First-principles data

AlGa3PAs3 in Pmm2, -1.5% uniaxial deformation along [100] | HSE06 | calculated energy band gap: 1.76 eV
SnV2HfS8 in P2/m, ferromagnetically ordered | HSE06+D3(BJ) | calculated energy band gap: 0.00 eV
ZrBaO3 in I4/mcm, under +6.75% shear between [100] and [001] | GW (G₀W₀@r2SCAN) | calculated energy band gap: 4.67 eV [experiment: unstrained ZrBaO3 (cubic perovskite, Pm-3m): band gap = 5.3 eV]
CI3F3Si in C2/m, at 1.5 GPa | HSE06+D3 | calculated energy band gap: 3.74 eV
In3BN2P2 in P3m1, -3.6% (0001) biaxial strain | r²SCAN | calculated energy band gap: 0.00 eV
Ta2O5 in Cmmm | SCAN | calculated energy band gap: 2.57 eV [experiment: Ta2O5 (Amm2): band gap = 4.0 eV (powder, diffuse reflectance)]
ordered InSb0.5As0.5 in P-6m2, at 1 GPa | HSE06 | calculated energy band gap: 0.00 eV [experiment: InSb0.5As0.5 (alloy, zinc blende, F-43m): band gap = 0.11 eV (film, 5 K, magneto-infrared transmission)]
ZrMnY2S6 in R3, ↑↑ spin arrangement | DD-RSH-CAM | calculated energy band gap: 2.50 eV
Mn2O3 in R-3, -3% biaxial strain in the (0001) plane | HSE06 | calculated energy band gap: 0.53 eV [experiment: unstrained Mn2O3 (ζ, perovskite, P-1): band gap = 0.45 eV (direct)]
Nb2Mo5 in R-3m | PBEsol | calculated energy band gap: 0.00 eV
Ni2IrW in I4/mmm | HSE06 | calculated energy band gap: 0.00 eV
Sn4C3O in Cmmm | HSE06 | calculated energy band gap: 0.00 eV
antifluorite Mg2Ge in Fm-3m | HSE06 | calculated energy band gap: 0.52 eV [experiment: band gap = 0.55 eV (cubic)]
Zn5MgTe6 in P3m1 | HSE06 | calculated energy band gap: 2.25 eV
K2BaIrO5 in Immm, +1% biaxial strain in the (001) plane | SG4 | calculated energy band gap: 0.00 eV
ZnCdSr2O2S2 in P3m1 | HSEsol | calculated energy band gap: 3.13 eV